Simulation summary

Al4As3Sb (P3m1, No. 156), neutral arsenic on the antimony site (site 2 of 2), simulation box of 64 atoms; r2SCAN; average outward displacement of the defect's nearest neighbors -0.134 Å; largest displacement magnitude among host-lattice atoms 0.192 Å
Sn2Si5GeC2 (Cm, No. 8); PET-OMAD-S (machine-learned potential); Hill shear modulus 31.57 GPa; polycrystalline Young's modulus (Hill) 84.33 GPa; highest zone-center phonon frequency of the computed cell 852.1 cm⁻¹; Voigt-Reuss-Hill Poisson ratio ν_VRH 0.336; longitudinal acoustic velocity (polycrystalline average) 5.369 km/s; isotropic aggregate VS 2.670 km/s
chalcopyrite CuGaS2 (I-42d), Nb substituting for Cu, 1 in 10; HSE06; computed largest Eg near the Fermi energy 1.530 eV; computed energy of the lowest unoccupied state relative to the highest occupied state 0.368 eV; vs expt.: undoped CuGaS2 (chalcopyrite, I-42d): band gap 2.4 eV
Ru7CoAl8 (Cmmm, No. 65), neutral aluminum vacancy defect (next to 8 Ru), vs. pure elements, 32 atoms/cell; r2SCAN; E_form 4.72 eV
SrHN (Cmcm), (001) surface, 10.8 Å film; HISS; computed minimum direct band gap 2.758 eV
HgZn2Te3 (Cc), (010) surface, 13.2 Å film; PBEsol; ionisation energy 5.04 eV
HgZn3STe3 (Amm2), neutral Te vacancy (next to 4 Zn), 32-atom cell, from the pure elements; r2SCAN; E_form 3.26 eV
ScPtGaAl, (110) surface slab, around 12 Å in thickness, indices relative to the ordered structure's axes; HSE06; WF 3.38 eV
Pt2Ga2Al (P-3m1, No. 164); r2SCAN; length of lattice vector a 4.246 Å; c-axis lattice parameter 5.177 Å
TaTi4C5 (I4/m), (001) surface, 8.7 Å film; r2SCAN+SOC; DOS within ~0.2 eV of EF 0.195 states/eV per atom
BaPt2GeBi (P21/m, No. 11), (1 0 0) face, slab thickness = 14.3 Å; HSE06 (remark: doubtful: it includes the strain energy of another functional's geometry); E_surf 0.66 J/m²
HfZrAsP (P-6m2, No. 187), neutral hafnium vacancy defect, simulation box of 32 atoms; r2SCAN; DOS within ~0.4 eV of EF 0.351 states/eV per atom